Computed values

crystal, symmetry, system, theory, remark, result, observed
Co2AgCu2, R-3m, "biaxial ε∥ = +2.4%, (0001) plane", PBE, -, "D(E) averaged from about 0.2 eV below to about 0.2 eV above EF 0.621 states/eV per atom; spin polarization P close to the Fermi level -51.08 %; largest on-site spin moment 1.718 μB; elastic strain energy 12.67 meV/atom; average in-plane normal stress (+ tensile, − compressive) 6.240 GPa", -
RuSe2 (ruthenium diselenide), P63/mmc, -, r2SCAN+D3(BJ)-ATM, -, D(E) averaged from about 0.2 eV below to about 0.2 eV above EF 0.851 states/eV per atom; isotropic shear modulus μ (Hill approximation) 19.87 GPa; VRH-averaged elastic modulus E 52.60 GPa; E − E_pyrite 373.2 meV/atom; ν_VRH 0.324, -
WNBr, Cmmm, -, MS2, -, D(E) averaged from about 0.2 eV below to about 0.2 eV above EF 0.652 states/eV per atom, -
ZrCuPb2, P4/nmm, -, PBEsol, -, D(E) averaged from about 0.2 eV below to about 0.2 eV above EF 0.496 states/eV per atom, -
SnHgSeTe, -, sheet, rev-vdW-DF2, -, D(E) averaged from about 0.2 eV below to about 0.2 eV above EF 0.342 states/eV per atom, -
TaP (tantalum phosphide), P-6m2, "(0001) in-plane biaxial strain of +2.4%, no out-of-plane cell relaxation", PBE, -, "D(E) averaged from about 0.2 eV below to about 0.2 eV above EF 0.170 states/eV per atom; mean carrier speed at the Fermi energy 3.875 10⁵ m/s; elastic strain energy 21.99 meV/atom; average in-plane normal stress (+ tensile, − compressive) 8.882 GPa", -
HfAl, P4/mmm, -, PBEsol, -, D(E) averaged from about 0.2 eV below to about 0.2 eV above EF 0.722 states/eV per atom; mean carrier speed at the Fermi energy 5.205 10⁵ m/s; isotropic shear modulus μ (Hill approximation) 65.76 GPa; VRH-averaged elastic modulus E 166.4 GPa; elastic tensor component C11 194.1 GPa; elastic tensor component C12 80.12 GPa, -
InAgO, P4/mmm, lattice parameters set to InNaO values, AM05, -, D(E) averaged from about 0.2 eV below to about 0.2 eV above EF 0.239 states/eV per atom; mean carrier speed at the Fermi energy 5.738 10⁵ m/s, -
B2 CuZr, -, "biaxial ε∥ = +2%, (111) plane", PBE, "doubtful: the average over energy may be far from the value at the Fermi level itself, and can even change the other way", D(E) averaged from about 0.2 eV below to about 0.2 eV above EF 1.406 states/eV per atom, -
Co4HfNbSi4, Cmmm, -, RPBE, -, D(E) averaged from about 0.2 eV below to about 0.2 eV above EF 0.521 states/eV per atom, -
CsCl-type TaRu, -, -, PBEsol, -, D(E) averaged from about 0.2 eV below to about 0.2 eV above EF 1.523 states/eV per atom; mean carrier speed at the Fermi energy 3.081 10⁵ m/s, -
ZrNiSi2, Pmn21, "biaxial ε∥ = -0.5%, (001) plane", LDA, -, D(E) averaged from about 0.2 eV below to about 0.2 eV above EF 0.289 states/eV per atom, -
GeSi3C3Sn, P3m1, at 12 GPa, r2SCAN, -, D(E) averaged from about 0.2 eV below to about 0.2 eV above EF 0.144 states/eV per atom, -
C15 ZrMn2, Fd-3m, -, r2SCAN, -, D(E) averaged from about 0.2 eV below to about 0.2 eV above EF 1.085 states/eV per atom; spin polarization P close to the Fermi level 5.18 %; largest on-site spin moment 1.945 μB, -
PtCoGeSi, Pm, -, PW91, -, D(E) averaged from about 0.2 eV below to about 0.2 eV above EF 0.242 states/eV per atom, -
Au (gold), Fm-3m, -, PBEsol, -, D(E) averaged from about 0.2 eV below to about 0.2 eV above EF 0.295 states/eV per atom; mean carrier speed at the Fermi energy 13.12 10⁵ m/s, -
PtPdGeSi, Pm, -, r2SCAN, -, D(E) averaged from about 0.2 eV below to about 0.2 eV above EF 0.231 states/eV per atom, -
PtNiSi2, Pmn21, "(100) in-plane biaxial strain of +1.6%, no out-of-plane cell relaxation", r2SCAN, -, D(E) averaged from about 0.2 eV below to about 0.2 eV above EF 0.294 states/eV per atom, -
InS (indium monosulfide), Fm-3m, -, PBE, -, D(E) averaged from about 0.2 eV below to about 0.2 eV above EF 0.509 states/eV per atom; mean carrier speed at the Fermi energy 7.510 10⁵ m/s; isotropic shear modulus μ (Hill approximation) 11.38 GPa; VRH-averaged elastic modulus E 32.04 GPa; elastic tensor component C11 65.61 GPa; elastic tensor component C12 54.45 GPa, -
Ni3Fe, Fm-3m, -, r2SCAN+rVV10, doubtful, D(E) averaged from about 0.2 eV below to about 0.2 eV above EF 1.060 states/eV per atom; spin polarization P close to the Fermi level -70.82 %, -
Fe2Ni2N, P4/mmm, "biaxial ε∥ = -1.2%, (001) plane", PBE, -, "D(E) averaged from about 0.2 eV below to about 0.2 eV above EF 0.866 states/eV per atom; spin polarization P close to the Fermi level -64.11 %; largest on-site spin moment 2.756 μB; elastic strain energy 3.986 meV/atom; average in-plane normal stress (+ tensile, − compressive) -5.225 GPa", -
antiperovskite Sc3BIn, Pm-3m, -, PBE, -, D(E) averaged from about 0.2 eV below to about 0.2 eV above EF 0.957 states/eV per atom; isotropic shear modulus μ (Hill approximation) 54.90 GPa; VRH-averaged elastic modulus E 133.4 GPa; elastic tensor component C11 160.9 GPa; elastic tensor component C12 36.54 GPa; elastic tensor component C44 50.51 GPa, -
LaZn2, P6/mmm, sheared by +0.75% between the [1-100] and [0001] axes, PBE+D3(BJ), -, D(E) averaged from about 0.2 eV below to about 0.2 eV above EF 0.829 states/eV per atom; mean carrier speed at the Fermi energy 4.009 10⁵ m/s, -
fcc nickel, -, -, LDA, -, D(E) averaged from about 0.2 eV below to about 0.2 eV above EF 1.609 states/eV per atom; mean carrier speed at the Fermi energy 2.935 10⁵ m/s; spin polarization P close to the Fermi level -78.58 %; largest on-site spin moment 0.633 μB, "ordered moment 0.62 μB (for Ni, neutron scattering)"
Hf2VS4Se2, -, sheet, LDA, -, D(E) averaged from about 0.2 eV below to about 0.2 eV above EF 0.506 states/eV per atom; spin polarization P close to the Fermi level 88.74 %; largest on-site spin moment 1.019 μB, -
Ta7W, Im-3m, "biaxial ε∥ = +1.5%, (001) plane", PBE, -, "D(E) averaged from about 0.2 eV below to about 0.2 eV above EF 1.236 states/eV per atom; elastic strain energy 5.501 meV/atom; average in-plane normal stress (+ tensile, − compressive) 3.535 GPa", -
Ni4SiGe3, Pm, "[010] axis strained by +2%, remaining dimensions unchanged", PBEsol, -, "D(E) averaged from about 0.2 eV below to about 0.2 eV above EF 0.280 states/eV per atom; elastic strain energy 3.445 meV/atom; σ (uniaxial, tension positive) 4.143 GPa", -
RuFeSi4, P4/mmm, -, AM05, -, D(E) averaged from about 0.2 eV below to about 0.2 eV above EF 0.568 states/eV per atom, -
PbSiBi2, R3m, -, PBE+D3, -, D(E) averaged from about 0.2 eV below to about 0.2 eV above EF 0.416 states/eV per atom, -
EuGaAl3, I-4m2, "biaxial ε∥ = +1%, (001) plane", PBEsol, doubtful, D(E) averaged from about 0.2 eV below to about 0.2 eV above EF 0.373 states/eV per atom; spin polarization P close to the Fermi level 36.34 %, -
rutile vanadium dioxide, -, -, r2SCAN, -, D(E) averaged from about 0.2 eV below to about 0.2 eV above EF 0.461 states/eV per atom; spin polarization P close to the Fermi level 100 %; largest on-site spin moment 1.129 μB, -
CsCu4Se3, P4/mmm, -, revPBE, -, D(E) averaged from about 0.2 eV below to about 0.2 eV above EF 0.505 states/eV per atom, -